Simulation summary

## ZrTiS2Se2 [P3m1], -3% biaxial strain in the (0001) plane
optB88-vdW results
volume: 22 Å^3/atom

## monoclinic Ti5SnN6 [C2/m]
GFN1-xTB (tight binding) results
volume: 9 Å^3/atom

## tetragonal LiOH [P4/nmm], biaxially strained by +2% in the (001) plane
r2SCAN+D4 results
volume: 9 Å^3/atom
lab value: unstrained LiOH (P4/nmm): volume = 9.08 Å³/atom (diffraction)

## wurtzite AlAs [P63mc], -2.4% uniaxial strain along [11-20]
GFN1-xTB (tight binding) results
volume: 21 Å^3/atom
lab value: unstrained AlAs (F-43m): volume = 22.67 Å³/atom (diffraction)

## tetragonal In5PAs4 [I-4m2]
GFN1-xTB (tight binding) results
volume: 28 Å^3/atom

## Ca2Zn3O5 [Immm], at 16 GPa
MACE-MPA-0 (machine-learned potential) results
volume: 11 Å^3/atom

## Heusler MnNi2Ge [Fm-3m], at 10 GPa
PBE results
volume: 12 Å^3/atom

## HfZrO4 [Pc], at 7.5 GPa
PBE results
volume: 11 Å^3/atom

## cubic K2NaAsCl6 [Fm-3m], at 1 gigapascals
PBEsol results
volume: 26 Å^3/atom

## trigonal NiAg2In [P3m1], at 8 gigapascals
PBEsol results
volume: 15 Å^3/atom

## trigonal SnSi4C5 [P3m1], +3% uniaxial strain parallel to [11-20]
GFN1-xTB (tight binding) results
volume: 12 Å^3/atom

## rhombohedral In2Al3P4As [R3m]
r2SCAN results
volume: 23 Å^3/atom

## Ca2TiMnO6 [P4/mmm]
PBEsol results
remark: not the ground state
volume: 11 Å^3/atom

## NiAs-type PtSb, biaxially strained by +1% in the (11-20) plane
PET-OMAD-S (machine-learned potential) results
volume: 21 Å^3/atom
lab value: unstrained PtSb (P63/mmc): volume = 20.20 Å³/atom (diffraction)

## HP3-SiS2, -1.5% uniaxial strain parallel to [100]
PBE results
volume: 23 Å^3/atom
lab value: unstrained SiS2 (I-42d): volume = 21.34 Å³/atom (diffraction)

## monoclinic Mg3Zn5S4Se4 [Pm], +0.75% uniaxial strain parallel to [010]
PBEsol results
volume: 22 Å^3/atom